Simulation summary

- rhombohedral Li2MgCoF6 [R3], sodium at the lithium position (6-fold site), 1 in 8: r2SCAN unit-cell parameter a 5.096 Å, lattice parameter c 13.76 Å, mean distance between the dopant and its 6 nearest neighbours 2.209 Å, volume change per atom 2.383 %
- cubic Ba2MgIrO6 [Fm-3m], strontium at the magnesium position, 1 in 4: PBEsol (remark: not the ground state) unit-cell parameter a 8.173 Å, mean distance between the dopant and its 6 nearest neighbours 2.230 Å, volume change per atom 4.549 %
- orthorhombic La5P4As [Immm]: r2SCAN unit-cell parameter a 4.312 Å, unit-cell edge length b 6.098 Å, lattice parameter c 21.56 Å, density 5.235 g/cm³, average nearest-neighbor distance 3.036 Å, shortest nearest-neighbor distance 3.027 Å
- Ca2SnBiO6 [R3]: r2SCAN unit-cell parameter a 5.729 Å, lattice parameter c 14.64 Å
- WC-type TaN, zinc at the tantalum position, 1 in 18: r2SCAN unit-cell parameter a 2.941 Å, lattice parameter c 2.870 Å, mean distance between the dopant and its 6 nearest neighbours 2.310 Å, volume change per atom -0.158 %
- SnSe2, sheet: r2SCAN unit-cell parameter a 3.835 Å, thickness t measured between outermost atomic centres 3.147 Å
- ilmenite-type LiNbO3 [R-3]: PBEsol unit-cell parameter a 5.195 Å, lattice parameter c 14.18 Å; vs expt.: a = 5.212, c = 14.356 Å (powder, Powder X-ray Rietveld refinement)
- tetragonal Co4AgAl5 [P4/mmm]: r2SCAN unit-cell parameter a 2.814 Å, lattice parameter c 15.46 Å, density 6.490 g/cm³, average nearest-neighbor distance 2.478 Å, shortest nearest-neighbor distance 2.434 Å